Sc2CuSi2 (P4/mbm, #127); PET-OMAD-S (machine-learned potential); elastic stiffness c44: 96.62 GPa; ν_VRH: 0.208; polycrystalline P-wave velocity: 6.824 km/s; shear sound speed (polycrystalline): 4.144 km/s; θD from elastic constants: 540.0 K
GaBNAs (P-6m2); SevenNet-0+D3(BJ) (machine-learned potential) (remark: doubtful: it relaxed to a cell whose proportions differ from the given one's by over 8%); elastic stiffness c44: 4.53 GPa; ν_VRH: 0.343
In2Ga4P3Sb3 (P3m1, #156); PET-OMat-S (machine-learned potential); elastic stiffness c44: 25.94 GPa; ν_VRH: 0.256; HV (empirical estimate): 4.540 GPa; polycrystalline P-wave velocity: 4.317 km/s; shear sound speed (polycrystalline): 2.472 km/s; θD from elastic constants: 271.9 K
La3Mg2Ga (P-3m1, #164); PET-MAD-S 1.6 (machine-learned potential); elastic stiffness c44: 11.46 GPa; ν_VRH: 0.366; polycrystalline P-wave velocity: 3.222 km/s; shear sound speed (polycrystalline): 1.483 km/s; θD from elastic constants: 160.9 K
RuAuZn2 (Fm-3m, #225); GGA-PBEsol; elastic stiffness c44: 100.5 GPa; isotropically averaged Drude plasma energy: 5.016 eV; direction-averaged ρλ: 12.57 10⁻¹⁶ Ω m²; ν_VRH: 0.339; polycrystalline P-wave velocity: 4.622 km/s; shear sound speed (polycrystalline): 2.284 km/s
CrAl5 (P6_322, #182); PET-OMAD-S (machine-learned potential); elastic stiffness c44: 87.18 GPa; ν_VRH: 0.184; polycrystalline P-wave velocity: 7.688 km/s; shear sound speed (polycrystalline): 4.782 km/s; θD from elastic constants: 645.1 K
CdZn4SSe4 (I-4m2); Stillinger-Weber (force field); elastic stiffness c44: 35.43 GPa; ν_VRH: 0.301; polycrystalline P-wave velocity: 4.572 km/s; shear sound speed (polycrystalline): 2.438 km/s; θD from elastic constants: 284.5 K
Ba2MgAu (P4/mmm, #123); PET-MAD-S 1.6 (machine-learned potential); elastic stiffness c44: 17.29 GPa; ν_VRH: 0.287; polycrystalline P-wave velocity: 2.613 km/s; shear sound speed (polycrystalline): 1.429 km/s; θD from elastic constants: 144.0 K
RbKAg2Se2 (P-3m1, #164); GGA-PBEsol; elastic stiffness c44: 13.71 GPa; ν_VRH: 0.269; polycrystalline P-wave velocity: 3.335 km/s; shear sound speed (polycrystalline): 1.876 km/s; θD from elastic constants: 205.3 K
PbSi3CGe3 (R3m, #160); MACE-MPA-0 (machine-learned potential); elastic stiffness c44: 24.48 GPa; ν_VRH: 0.310; polycrystalline P-wave velocity: 4.643 km/s; shear sound speed (polycrystalline): 2.438 km/s; θD from elastic constants: 294.1 K
Ba2SrGa2 (P-3m1, #164); MACE-MPA-0 (machine-learned potential); elastic stiffness c44: 11.23 GPa; ν_VRH: 0.228; polycrystalline P-wave velocity: 2.568 km/s; shear sound speed (polycrystalline): 1.525 km/s; θD from elastic constants: 148.8 K
Mg4AuCu (I422, #97); PET-MAD-S 1.6 (machine-learned potential); elastic stiffness c44: 28.05 GPa; ν_VRH: 0.335
Ti2NbBi (P4/mmm, #123); PET-OMat-S (machine-learned potential); elastic stiffness c44: 46.35 GPa; ν_VRH: 0.319; polycrystalline P-wave velocity: 4.466 km/s; shear sound speed (polycrystalline): 2.302 km/s; θD from elastic constants: 286.5 K
MgSiO3 (R32); rigid-ion Morse (force field); elastic stiffness c44: 46.16 GPa; ν_VRH: 0.343; polycrystalline P-wave velocity: 9.273 km/s; shear sound speed (polycrystalline): 4.532 km/s; θD from elastic constants: 725.9 K [expt.: MgSiO3 (Pbca): Poisson's ratio = 0.215 (295 K, Voigt-Reuss-Hill average of measured elastic constants); MgSiO3 (enstatite, Pbca): Debye temperature = 731 K (from elastic constants, from room-temperature mean sound velocity); MgSiO3 (perovskite, Pnma): longitudinal speed of sound = 10.94 km/s (298 K, isotropic average), transverse speed of sound = 6.7 km/s (isotropic aggregate value)]
KGeH3 (R3m, #160); GGA-PBEsol; elastic stiffness c44: 7.16 GPa
ScNi2Al (P4/mmm, #123); PET-OMat-S (machine-learned potential); elastic stiffness c44: 66.27 GPa; ν_VRH: 0.339; polycrystalline P-wave velocity: 5.740 km/s; shear sound speed (polycrystalline): 2.836 km/s; θD from elastic constants: 393.9 K
Pb3HgTe4 (P4/mmm); PET-MAD-S 1.6 (machine-learned potential); elastic stiffness c44: 11.02 GPa; ν_VRH: 0.291; polycrystalline P-wave velocity: 2.803 km/s; shear sound speed (polycrystalline): 1.520 km/s; θD from elastic constants: 156.5 K
MgCdSn2As4 (I-4, #82); PET-OMat-S (machine-learned potential); elastic stiffness c44: 29.01 GPa; ν_VRH: 0.297; polycrystalline P-wave velocity: 3.895 km/s; shear sound speed (polycrystalline): 2.094 km/s; θD from elastic constants: 226.4 K
Cd4SbAsBr2 (I-4); PET-OMat-S (machine-learned potential); elastic stiffness c44: 8.13 GPa; ν_VRH: 0.364
chalcopyrite MgGeP2; GGA-PBEsol; elastic stiffness c44: 44.56 GPa; ν_VRH: 0.308; polycrystalline P-wave velocity: 6.021 km/s; shear sound speed (polycrystalline): 3.173 km/s; θD from elastic constants: 377.4 K
Ta3Mo4 (R3m, #160); MACE-MPA-0 (machine-learned potential); elastic stiffness c44: 123.2 GPa; ν_VRH: 0.351; polycrystalline P-wave velocity: 5.618 km/s; shear sound speed (polycrystalline): 2.692 km/s; θD from elastic constants: 352.8 K
TiTaNb2 (F-43m, #216); GGA-PBEsol; elastic stiffness c44: 30.48 GPa; isotropically averaged Drude plasma energy: 7.838 eV; direction-averaged ρλ: 4.030 10⁻¹⁶ Ω m²; ν_VRH: 0.405; polycrystalline P-wave velocity: 4.653 km/s; shear sound speed (polycrystalline): 1.859 km/s
HfW5Ga2 (P-4m2, #115); GGA-PBEsol; elastic stiffness c44: 92.53 GPa; ν_VRH: 0.289; polycrystalline P-wave velocity: 4.939 km/s; shear sound speed (polycrystalline): 2.689 km/s; θD from elastic constants: 356.8 K
InAl5Sb6 (R3, #146); PET-OMAD-S (machine-learned potential); elastic stiffness c44: 21.65 GPa; ν_VRH: 0.282; HV (empirical estimate): 3.813 GPa; polycrystalline P-wave velocity: 4.282 km/s; shear sound speed (polycrystalline): 2.359 km/s; θD from elastic constants: 252.2 K